First-principles data

Ta₈Co (#139) ((001)-plane biaxial strain: -3%) was studied in SevenNet-l3i5 (machine-learned potential), where its average volume per atom equals 17.1 A^3/atom.

SrNi₂P₂ (#139) was studied in GGA-PBEsol, where its average volume per atom equals 16.0 A^3/atom.

CO₂ (#60) (under 3 GPa) was studied in rVV10, where its average volume per atom equals 12.0 A^3/atom. Measurements on CO2 (Pa-3) at ambient pressure find a volume of 14.82 Å³/atom (150 K, diffraction).

Within MACE-MPA-0 (machine-learned potential), Fe₃CoPtNi₇ (#47) ((001)-plane biaxial strain: +0.5%) is found to have an average volume per atom of 11.7 A^3/atom.

Within SevenNet-l3i5 (machine-learned potential), TaMoCr₂C₂ (#6) is found to have an average volume per atom of 11.7 A^3/atom.

Within GGA-PBEsol, CuAlS₂ (#31) is found to have an average volume per atom of 18.2 A^3/atom. As measured, CuAlS2 (I-42d) has a volume of 18.38 Å³/atom (diffraction).

In₂TeS (#123) was studied in GGA-PBEsol, where its average volume per atom equals 25.8 A^3/atom.

Within PET-OMat-S (machine-learned potential), BaIrPb (#129) (under 2 GPa) is found to have an average volume per atom of 28.9 A^3/atom.

IrPd (#141) was studied in r²SCAN, where its average volume per atom equals 14.4 A^3/atom.

Within HSE, MgTl2CdF6 (P4/mmm) is found to have an average volume per atom of 15.8 A^3/atom.

Within MACE-MPA-0 (machine-learned potential), BaPdPt2O6 (Cmmm) is found to have an average volume per atom of 13.4 A^3/atom.

Within GGA-PBEsol, TaWN₂ (#44) is found to have an average volume per atom of 10.3 A^3/atom.